Calculations on AgCd2GaO4 (space group Ama2) with GGA-PBEsol yield a cell volume per atom of 14.8 A^3/atom.

Calculations on Mo2WPt6Cu3 (space group Cmmm) (+1% biaxial strain parallel to (001)) with r²SCAN yield a density of electronic states g(E) within roughly 0.4 eV on either side of the Fermi level of 0.533 states/eV per atom, an E_strain of 2.781 meV per atom and an average in-plane normal stress (+ tensile, − compressive) of 2.836 GPa.

With LDA, we obtain for indium monosulfide (space group Pnnm) (remark: doubtful: it relaxed to a cell whose proportions differ from the given one's by over 8%) a cell volume per atom of 22.1 A^3/atom. Experiment gives InS (Pnnm) a volume of 23.29 Å³/atom (diffraction).

With r2SCAN+SOC, we obtain for molybdenum diphosphide (space group C2/m) (-2.4% uniaxial deformation along [001]) a density of electronic states g(E) within roughly 0.2 eV on either side of the Fermi level of 0.267 states/eV per atom, an E_strain of 8.651 meV per atom and a uniaxial tensile stress (negative in compression) of -7.447 GPa.

With GGA-PBEsol, we obtain for Ag2CuPS4 (space group Aem2) a cell volume per atom of 19.2 A^3/atom.

Calculations on Cs4WO5 (space group I4) with DD-PBE0 yield a calculated minimum direct band gap of 5.586 eV.

Calculations on ScPt6Ag (space group P4/mmm) (+1.6% biaxial strain parallel to (001)) with HSE yield a cell volume per atom of 15.8 A^3/atom.

Calculations on D0a TaNi3 (-0.5% biaxial strain parallel to (001)) with EAM (force field) yield a cell volume per atom of 11.9 A^3/atom. In experiments on unstrained TaNi3 (Pmmn), the volume is 12.22 Å³/atom (diffraction).

With LDA, we obtain for Ti2NbMn3 (space group P4/mmm) (-2.25% uniaxial deformation along [001]) a density of electronic states g(E) within roughly 0.2 eV on either side of the Fermi level of 0.829 states/eV per atom, an E_strain of 7.424 meV per atom and a uniaxial tensile stress (negative in compression) of -8.164 GPa.

Calculations on Na2ZnSiSe4 (space group I-4) (at p = 4 GPa) with GGA-PBEsol yield a reciprocal of the direction-averaged inverse hole effective mass of 0.432 m0.

With GGA-PBEsol, we obtain for Co2NiAl2 (space group R3m) an enthalpy of formation of -0.36 eV atom⁻¹.

With LDA, we obtain for GaP5 (space group C2/c) (at p = 6 GPa) a calculated electronic band gap of 0.00 eV.